First-principles data

1. Al3PSb2 in I-4m2: GGA-PBE volume 26.8 Å³ per atom
2. SiGe in P-6m2, -2.4% biaxial strain in the (10-10) plane: WC theoretical band gap 0.00 eV [experiment: Si0.5Ge0.5 (alloy, amorphous): optical gap = 1.45 eV (film, hydrogenated a-Si,Ge:H, about 50 at.% Ge, glow discharge, Tauc plot)]
3. sphalerite-type cadmium(II) selenide: PET-OMat-S (machine-learned potential) volume 29.9 Å³ per atom [experiment: CdSe (P63mc): volume = 28.05 Å³/atom (diffraction)]
4. rock-salt ZrC in Fm-3m: r²SCAN (remark: without LO-TO splitting) highest zone-center phonon frequency 405 cm⁻¹ [experiment: zone-centre TO phonon = 13 THz (zone-centre optical mode, TO and LO not distinguished)]
5. cubic boron monoarsenide in F4̄3m, No. 216, -2.4% biaxial strain in the (111) plane: r²SCAN mean electron effective mass 0.30 electron masses
6. famatinite-type InGa₃P₄ in I4̄2m, No. 121: optB88-vdW theoretical smallest direct gap 1.215 eV
7. W2IrCu in Pmm2: GGA-PBEsol Poisson's ratio (Hill average) 0.327, longitudinal speed of sound in a polycrystal 5.071 km/s, transverse speed of sound in a polycrystal 2.574 km/s, elastic Debye temperature 354.8 K
8. ZrTa3C4 in Pmmm: LDA (VWN) density of states within about 0.2 eV of the Fermi level 0.326 states/eV per atom